Simulation summary

formula  space group  system  observed  functional  remark  ω_max(Γ) [cm^-1]
scandium indium gallium oxide (Sc2InGaO6)  P-3m1  -  -  MACE-MPA-0+D3(BJ) (machine-learned potential)  without LO-TO splitting  610
ordered In0.25Ga0.75As  Amm2  +1.5% biaxial strain in the (001) plane  -  DFT-PBEsol  without LO-TO splitting  246
Sc2Ge2S5  P-3m1  -  -  DFT (LDA)  without LO-TO splitting  363
WC-type vanadium nitride  P-6m2  -  -  PET-MAD-S 1.6 (machine-learned potential)  without LO-TO splitting  614
Ti5C2N3  R-3m  -  -  MACE-MPA-0 (machine-learned potential)  without LO-TO splitting  690
sodium thorium fluoride (Na2ThF6)  P-62m  -  -  SevenNet-0 (machine-learned potential)  without LO-TO splitting  443
silicon carbide  R-3m  -  SiC (3-layer polytype, F-43m): highest zone-centre phonon = 795 cm⁻¹ (Raman)  DFT (LDA)  without LO-TO splitting  923
YVN2Br2  R3m  -  -  PET-OMAD-S+D3(BJ) (machine-learned potential)  without LO-TO splitting  796
indium gallium phosphide (InGa2P3)  I-4m2  -3.6% uniaxial strain along [100]  -  r²SCAN+D3(BJ)  without LO-TO splitting  381
Zr2AlBiTe2  P-4m2  -  -  MACE-MPA-0 (machine-learned potential)  without LO-TO splitting  233
HfPI  P3m1  -  -  PET-MAD-S 1.6+D3(BJ) (machine-learned potential)  without LO-TO splitting  300
alpha-Al2S3  P61  +1% biaxial strain in the (0001) plane  -  DFT-PBE  without LO-TO splitting  480
BN  Fmm2  +2.4% uniaxial strain along [100]  unstrained BN (hexagonal, AA' stacking, P63/mmc): highest zone-centre phonon = 1366 cm⁻¹ (Raman spectroscopy)  DFT (LDA)  without LO-TO splitting  1362
1T-SnSe2  P-3m1  +1.5% uniaxial strain along [1-100]  -  revPBE+D3(BJ)  without LO-TO splitting  238
GeInSbSe4  I-4m2  -  -  PET-OMat-S (machine-learned potential)  without LO-TO splitting  183
TaNiAl intermetallic  Cmmm  -  -  MACE-MPA-0 (machine-learned potential)  doubtful: it relaxed to a cell whose proportions differ from the given one's by over 8%; without LO-TO splitting  334
vanadium carbide  P-6m2  -  -  DFT-PBEsol  without LO-TO splitting  546
NiAs-type PtSn  P63/mmc  -  -  PW91  without LO-TO splitting  181
Ba2SrSn3O9  P-3m1  -  -  MACE-MPA-0 (machine-learned potential)  without LO-TO splitting  710
Mg4SnSiO8  P3m1  -  -  SevenNet-l3i5 (machine-learned potential)  without LO-TO splitting  864
Cd3Hg3Zn2Se8  Cmm2  +1.6% biaxial strain in the (001) plane  -  Stillinger-Weber (force field)  without LO-TO splitting  292
calcium silver gold phosphide (Ca2AgAuP2)  P-6m2  -  -  PET-OMat-S (machine-learned potential)  without LO-TO splitting  258
strontium hafnium ruthenium oxide (Sr2HfRuO6)  P4/mmm  -  -  MACE-MPA-0 (machine-learned potential)  not the ground state; without LO-TO splitting  710
PtAg3  Pm-3m  -  -  DFT-PBE  without LO-TO splitting  170
Ti4C3N  Pm-3m  -1.5% uniaxial strain along [001]  -  DFT-PBEsol  without LO-TO splitting  640
zirconium molybdenum nitride (Zr2MoN3)  Immm  -  -  SevenNet-l3i5 (machine-learned potential)  without LO-TO splitting  501
WMoIr3Al7 intermetallic  P312  -  -  MACE-MPA-0 (machine-learned potential)  without LO-TO splitting  283
PbCdSTe  R3m  -  -  DFT-PBE  without LO-TO splitting  168
zirconium tin sulfide (ZrSnS4)  P2/m  -  -  PET-MAD-S 1.6+D3(BJ) (machine-learned potential)  without LO-TO splitting  346
In2SbCl  Pmn21  +2% uniaxial strain along [010]  -  DFT-PBEsol  without LO-TO splitting  214
rock-salt indium nitride  -  on the lattice of ScN  InN (F-43m): highest zone-centre phonon = 457 cm⁻¹ (film, Raman scattering)  DFT-PBEsol  without LO-TO splitting  396
FeCo3Ni2  P3m1  -  -  PET-OMat-S (machine-learned potential)  without LO-TO splitting  291